Compound; Space group; Case; Theory; Remark; Calculated band gap [eV]; experiment
AsGa5N4; Imm2, #44; -; HISS; doubtful; 0.4; -
beta-silver aluminate; -; -; vdW-DF-C09; -; 0.8; band gap = 2.83 eV
Ge3Si3C2; Pmm2; at 4.5 GPa; HSE06; doubtful; 0.4; -
Au6Pd; P4/mmm, #123; -; LDA (VWN); -; 0.0; -
AgGa2LiS4; I-42m, #121; biaxial ε∥ = +1.2%, (001) plane; SCAN; -; 1.7; -
ordered Hf0.5Zr0.5Pd2; F-43m, #216; in the HfZrNi4 lattice; WC; -; 0.0; -
Ta4Nb3; P6/mmm; -3.6% biaxial strain in the (0001) plane; GGA-PBEsol; -; 0.0; -
AgLaNaY; P4mm, #99; -; GGA-PBEsol; -; 0.0; -
stannite Cu2GeHgS4; -; +3.38% [001]/[110] shear strain; HSE12s+SOC; -; 1.4; unstrained Cu2GeHgS4 (high-temperature orthorhombic, Pmn21): band gap = 1.6 eV
Zr2S3Se; C2/m; -; GW (G0W0@PBEsol); -; 1.3; -
Li2Se5Sr2Th; C2/m, #12; -; DD-RSH-CAM; -; 2.4; -
NbRb3SeTe3; R3m, #160; biaxial ε∥ = +1.2%, (0001) plane; HSE06; -; 1.9; -
scheelite lanthanum niobate; -; -; HISS; -; 6.7; LaNbO4 (C2/c): optical gap = 4.35 eV (from a fit that allows for excitons, at an unstated temperature, by diffuse reflectance, on a powder)
monoclinic gallium oxide; -; under uniaxial strain of -1% in the [010] direction; evGW0@r2SCAN; -; 4.8; unstrained Ga2O3 (β, C2/m): band gap = 4.6 eV
Ta2WSiC4; P3m1; -1.6% biaxial strain in the (0001) plane; r2SCAN+SOC; -; 0.0; -
MgSnO3 (magnesium metastannate); P2_1/m, #11; biaxial ε∥ = +3%, (001) plane; SOGGA11-X; -; 5.3; MgSnO3 (phase not stated): optical gap = 3.38 eV (film, direct allowed, spray-deposited from 1:1 Mg:Sn solution, annealed at 500 C, Tauc plot)
Br5I3Mg2V2; Cm, #8; -; SCAN0; not the ground state; 5.2; -
MnFe2Ga; Fm-3m; -; WC; not the ground state; 0.0; -
AuNiPdSn; I-4m2, #119; -; HSEsol; -; 0.0; -
Ruddlesden-Popper barium orthostannate; I4/mmm, #139; -; evGW0@r2SCAN; -; 4.8; -
Li2MgSnS4; P2/m; on the lattice of Li2MgSnSe4; HSE06; -; 1.7; -
AlBP2; P-4m2, #115; -; r2SCAN0; -; 2.2; -
CuNiYZn; R3m, #160; -; HSE06; -; 0.0; -
Sr3Sc4O9; R3; -; HSE06; -; 5.1; -